First-principles data

PET-OMat-S (machine-learned potential) run on monoclinic CuAgCdSnSe4 (C2) finished: average volume per atom = 27.0 Å^3/atom
HSE06 run on ScInLa2Se6 (Pm) finished: average volume per atom = 28.1 Å^3/atom
PBEsol run on monoclinic Ti3Fe (C2/m) finished: average volume per atom = 14.3 Å^3/atom
SG4 run on orthorhombic Zr2CoPt (Pmc21) finished: average volume per atom = 17.3 Å^3/atom
optPBE-vdW run on tetragonal TaRu (P4/mmm) finished: average volume per atom = 16.1 Å^3/atom; vs lab value: volume 15.37 Å³/atom (diffraction)
MACE-MPA-0 (machine-learned potential) run on orthorhombic FeSc2Ge2 (Immm) finished: average volume per atom = 17.4 Å^3/atom
PET-OMAD-S (machine-learned potential) run on tetragonal CaSc4Zn5 (P4/mmm) finished: average volume per atom = 18.9 Å^3/atom
HSE06 run on Li2BaCaBi2 (C2/m) finished: average volume per atom = 29.3 Å^3/atom
SevenNet-0 (machine-learned potential) run on orthorhombic TiW3 (Immm) finished: average volume per atom = 16.0 Å^3/atom
PBEsol run on tetragonal Ir3Ni (I4/mmm) finished: average volume per atom = 13.2 Å^3/atom
LDA run on Cs2MgCl4 (I4/mmm) finished: average volume per atom = 29.0 Å^3/atom; vs lab value: Cs2MgCl4 (Pnma): volume 34.72 Å³/atom (diffraction)
PBEsol run on rocksalt barium monoxide (Fm-3m) finished: average volume per atom = 20.7 Å^3/atom
r2SCAN run on rhombohedral MgNi2Cu3 (R-3m) finished: average volume per atom = 11.8 Å^3/atom
PET-OMat-S (machine-learned potential) run on rhombohedral Au2SnSb2 (R-3m) finished: average volume per atom = 24.6 Å^3/atom
PET-MAD-S 1.6 (machine-learned potential) run on tetragonal YIn6 (P4/nbm) finished: average volume per atom = 26.3 Å^3/atom
HSE06 run on Ti2PbN (R-3m) finished: average volume per atom = 15.1 Å^3/atom
PET-MAD-S 1.6 (machine-learned potential) run on trigonal Sc2ZrN3 (P-3m1) finished: average volume per atom = 11.6 Å^3/atom
PET-MAD-S 1.6 (machine-learned potential) run on tetragonal Y2PoTe (P4/mmm) finished: average volume per atom = 30.4 Å^3/atom
r2SCAN run on trigonal GaAl2P3 (P31m) finished: average volume per atom = 20.5 Å^3/atom
HSE06 run on orthorhombic ordered Ba0.5Sr0.5PdPb3 (Amm2) finished: average volume per atom = 29.6 Å^3/atom
HSE06 run on fluorite-type CoSi2 (Fm-3m) finished: average volume per atom = 12.3 Å^3/atom; vs lab value: volume 12.87 Å³/atom (diffraction)
PBEsol run on orthorhombic ordered LaZn2In0.5Ga0.5 (Pmm2) finished: average volume per atom = 20.7 Å^3/atom
MACE-MPA-0 (machine-learned potential) run on Ni3PtPd8Tl4 (I4/mmm) finished: average volume per atom = 16.5 Å^3/atom
r2SCAN run on rhombohedral Ag7Cu2 (R-3) finished: average volume per atom = 16.1 Å^3/atom
HSE06+D3 run on triclinic LiCN4H2O (P-1) finished: average volume per atom = 9.9 Å^3/atom
r2SCAN run on monoclinic Sc2AgGa2 (C2/m) finished: average volume per atom = 19.2 Å^3/atom
PET-MAD-S 1.6 (machine-learned potential) run on cubic ordered Sn0.5Si0.5C2N4 (P-43m) finished: average volume per atom = 24.1 Å^3/atom
r2SCAN run on orthorhombic Ba3TaN3 (Cmcm) finished: average volume per atom = 23.3 Å^3/atom
PBEsol run on triclinic ordered CdSi0.75Ge0.25PAs (P1) finished: average volume per atom = 22.6 Å^3/atom
r2SCAN run on monoclinic ordered Ba0.2Ca0.8Se (C2/m) finished: average volume per atom = 28.2 Å^3/atom
PBEsol run on monoclinic cerium diphosphide (CeP2) (P21/c) finished: average volume per atom = 19.6 Å^3/atom
r2SCAN run on monoclinic Mg8Ni5PdCu2 (P2/m) finished: average volume per atom = 14.3 Å^3/atom